First-principles data

HSE06 hybrid DFT predicts that VTl2Cl5Br in I4mm, #107 has a calculated band gap of 0.00 eV. r2SCAN meta-GGA predicts that ilmenite NiTiO3 in R-3 (at 12 GPa) has a volume of 9.5 Å³/atom. In experiments on NiTiO3 (R-3) at ambient pressure, the volume is 10.11 Å³/atom (diffraction).